DFT results

Hg3Zn3Ga2 [Amm2]
functional: DFT (PBEsol)
remark: doubtful
DOS near EF (about ±0.2 eV): 0.369 states/eV per atom

fcc elemental tantalum
functional: TPSS
DOS near EF (about ±0.2 eV): 1.226 states/eV per atom
average Fermi velocity: 5.532 10⁵ m/s

HfSnSeS3, isolated sheet
functional: revPBE
hole effective mass (harmonic mean over directions): 0.436 m₀

HfVN2 [P-6m2], +2.4% biaxial strain in the (0001) plane
functional: DFT (PBEsol)
lattice parameter along the a axis: 3.004 angstrom
lattice parameter c: 5.227 angstrom
calculated density: 10.47 g/cm³
average nearest-neighbor distance ⟨dNN⟩: 2.148 angstrom
minimum first-shell distance around Hf: 2.222 angstrom
first-shell Hf bond distance (max.): 2.222 angstrom

MoWO5 [I4mm]
functional: DFT (PBEsol)
enthalpy of formation: -1.92 eV per atom

MoW3 [Fm-3m], -2% biaxial strain in the (001) plane
functional: DFT (PBEsol)
calculated density: 17.70 g/cm³
average nearest-neighbor distance ⟨dNN⟩: 2.703 angstrom
minimum first-shell distance around Mo: 2.703 angstrom
first-shell Mo bond distance (max.): 2.703 angstrom
out-of-plane strain normal to (001): 1.558 %

MoW3Se8, sheet, +3% biaxial strain in its plane
functional: HSE06@PBE
EA: 3.83 eV

GeSiO4 [P21]
functional: revPBE+D3(BJ)
average electron effective mass: 0.65 m₀

In2TeS [Fmmm]
functional: PBE0
calculated smallest direct gap: 0.904 eV

Cd3Zn2S4Se [R3m]
functional: revPBE+D3(BJ)
average electron effective mass: 0.13 m₀

IrPtNi6Si8 [Pm]
functional: DFT-LDA
DOS near EF (about ±0.4 eV): 0.279 states/eV per atom

MgMn2Se3 [Cmcm], +3% biaxial strain in the (001) plane
functional: BLYP
maximum atom-resolved spin moment: 4.150 μB

gallium monoselenide (GaSe), isolated sheet, on the lattice of GaS
functional: DFT (PBEsol)
IP: 5.63 eV

Ga3As2Sb [P3m1]
functional: MACE-MPA-0 (machine-learned potential)
arithmetic mean of the Voigt and Reuss shear moduli: 26.39 GPa
polycrystalline Young's modulus (Hill): 67.64 GPa
elastic tensor component C11: 92.79 GPa
elastic tensor component C12: 32.82 GPa
elastic tensor component C13: 26.81 GPa
elastic tensor component C33: 106.9 GPa

tetragonal perovskite barium metatitanate
functional: DFT (PBEsol)
orientationally averaged electronic relative permittivity εr,∞: 5.876
isotropically averaged refractive index n(λ → ∞): 2.424
refractive index difference ne − no: -0.216
experiment: electronic permittivity 5.8 (from n squared), refractive index 2.4 (average), size of the birefringence 0.055 (tetragonal, single crystal, at 589 nm, 298 K)

CuNbO3 [R-3c], -2.4% uniaxial strain along [1-100]
functional: DFT-LDA
calculated smallest direct gap: 0.443 eV
experiment: unstrained CuNbO3 (C2/m): smallest direct gap 2.09 eV (powder, diffuse reflectance)

indium(II) sulfide (InS), isolated sheet
functional: hybrid DFT (HSE06)
IP: 6.95 eV

CdZn2O3 [Cm], +1% uniaxial strain along [010]
functional: PW91
calculated smallest direct gap: 0.246 eV

Cd2SSe, isolated sheet, on the lattice of Sn2SSe
functional: hybrid DFT (HSE06)
calculated smallest direct gap: 1.899 eV

VTa2NbC4 [Pmm2], -0.75% uniaxial strain along [100]
functional: r²SCAN+rVV10
mean atomic volume: 10.6 Å³/atom

Zn7S6Se [Imm2]
functional: MACE-MPA-0 (machine-learned potential)
bulk elastic modulus: 69 GPa

Fe2NO5 [I4_1/amd]
functional: DFT (PBEsol)
DOS near EF (about ±0.4 eV): 0.221 states/eV per atom
maximum atom-resolved spin moment: 3.561 μB

SnGe2O3 [P4/mmm]
functional: SevenNet-0 (machine-learned potential)
remark: doubtful: it relaxed to a cell whose proportions differ from the given one's by over 8%
enthalpy of formation: -0.80 eV per atom

carborundum (SiC) [R-3m]
functional: PBE+D3
remark: without LO-TO splitting
highest phonon wavenumber at q = 0 (without LO–TO splitting): 894 1/cm
experiment: SiC (3-layer polytype, F-43m): highest zone-centre phonon 795 cm⁻¹ (Raman)